r²SCAN run on La4Au9Al13 [P-6m2] finished: formation energy per atom = -0.75 eV/atom
r²SCAN+rVV10 run on AgLiK2Cl4 [Imma, #74] finished: formation energy per atom = -1.79 eV/atom
r²SCAN run on ZnCuSr2O2Se2 [P3m1, #156] finished: formation energy per atom = -1.78 eV/atom
r²SCAN run on Sc4Cu2AgGa [R-3m] finished: formation energy per atom = -0.37 eV/atom
r²SCAN run on Au4PdMn [C2/m, #12] finished: formation energy per atom = -0.17 eV/atom
r²SCAN run on Co2FeY [R-3m, #166] finished: formation energy per atom = -0.12 eV/atom
r²SCAN run on Ti3InO [Pm-3m] finished: formation energy per atom = -1.25 eV/atom
r²SCAN+rVV10 run on La4PdSe3 [P2/c] finished: formation energy per atom = -1.87 eV/atom
r²SCAN run on Sc4NiAg3 [P4/mmm] finished: formation energy per atom = -0.30 eV/atom
r²SCAN+rVV10 run on CrRbSe2 [R-3m, #166] finished: formation energy per atom = -1.10 eV/atom
r²SCAN run on PdRaF4 [Cmc2_1, #36] finished: formation energy per atom = -2.77 eV/atom
r²SCAN+U run on V2O3 [P1, #1] finished: formation energy per atom = -2.46 eV/atom; vs experiment: V2O3 (R-3c): formation enthalpy -1210 kJ/mol (298 K)
r²SCAN run on GaAu8Si2 [C2/m, #12] finished: formation energy per atom = -0.01 eV/atom
r²SCAN+rVV10 run on Zr2MnK2S6 [C2/m, #12] finished: formation energy per atom = -1.67 eV/atom
r²SCAN+rVV10 run on C3H5N3O8 [Cmc2_1, #36] finished: formation energy per atom = -0.29 eV/atom
r²SCAN run on Ca5Si3 [I4/mcm, #140] finished: formation energy per atom = -0.56 eV/atom; vs experiment: formation enthalpy -442.4 kJ/mol (powder, 298 K, Knudsen effusion mass spectrometry and microbalance)
r²SCAN+rVV10 run on Yb2PI [R-3m, #166] finished: formation energy per atom = -1.62 eV/atom
r²SCAN run on Cs2CO3 [P21/c] finished: formation energy per atom = -1.88 eV/atom; vs experiment: formation enthalpy -1139.7 kJ/mol (298 K)
r²SCAN run on Pt6Pd5W [Immm, #71] finished: formation energy per atom = -0.17 eV/atom
r²SCAN+rVV10 run on La2NiP [Cmcm] finished: formation energy per atom = -0.99 eV/atom
r²SCAN run on MgTi4 [Immm] finished: formation energy per atom = 0.10 eV/atom
r²SCAN+rVV10 run on Y6PTe3S2 [C2/m] finished: formation energy per atom = -1.92 eV/atom
r²SCAN run on NbSbO4 [Cm, #8] finished: formation energy per atom = -2.24 eV/atom
r²SCAN+rVV10 run on Ga2Na2Te3 [C2/m, #12] finished: formation energy per atom = -0.75 eV/atom
r²SCAN run on Au3Cu2Ta [P4/mmm, #123] finished: formation energy per atom = -0.05 eV/atom
r²SCAN run on Al2Au12Ca5 [C2/m, #12] finished: formation energy per atom = -0.64 eV/atom
r²SCAN run on Rh3HoB [Pm-3m, #221] finished: formation energy per atom = -0.88 eV/atom
r²SCAN+rVV10 run on HfSe4Br2Cl4 [P-1, #2] finished: formation energy per atom = -1.01 eV/atom
r²SCAN+rVV10 run on SnNa2Se3 [C2/m, #12] finished: formation energy per atom = -0.95 eV/atom
r²SCAN run on GaMg14Sb [P-6m2, #187] finished: formation energy per atom = -0.04 eV/atom
r²SCAN+rVV10 run on YCe2Rb3S6 [C2/m, #12] finished: formation energy per atom = -2.14 eV/atom
r²SCAN run on ZrNbAl2 [Pnma] finished: formation energy per atom = -0.39 eV/atom